Crystal, Symmetry, Case, Method, Remark, Result, lab value
Ag2In2GeSe6, Cc, "neutral Ge vacancy, 44-atom cell", HSE, -, computed widest gap near the Fermi level 1.168 eV; computed gap between filled and empty levels 1.168 eV, "undoped Ag2In2GeSe6 (Cc): band gap 1.62 eV (100 K, optical absorption edge)"
trigonal Mn₂Ga₂Ge (10-10) surface, P-3m1, 7.1 Å film, GGA-PBEsol, -, surface energy 1.73 J/m², -
Ru2Al3, I4/mmm, "Ti substituting for Al (next to 6 Al and 8 Ru), 1 in 15", GGA-PBEsol, -, density of states within about 0.4 eV of the Fermi level 0.335 states/eV per atom, -
rhombohedral NaFe₂BiO₆, R3, "neutral Na-site vacancy, 40-atom cell, from the pure elements", r2SCAN+rVV10, doubtful: it includes the strain energy of another functional's geometry, defect formation energy 4.49 eV, -
monoclinic Li₂MgZrS₄, P2/m, -, GGA-PBEsol, -, energy of formation -1.52 eV per atom, -
LaFI2, P63/mmc, "sheet, 1 layer", BLYP+D3(BJ), -, ionization potential 6.05 eV, -
trigonal Ta₂TiSi₂C₅, P3m1, "N at the C position (next to 4 Si), 1 in 15", rev-vdW-DF2, -, density of states within about 0.4 eV of the Fermi level 0.386 states/eV per atom, -
Rh2Pt7, P-31m, "neutral Pt vacancy (next to 10 Pt and 2 Rh), 27-atom cell", rev-vdW-DF2, -, density of states within about 0.4 eV of the Fermi level 1.504 states/eV per atom, -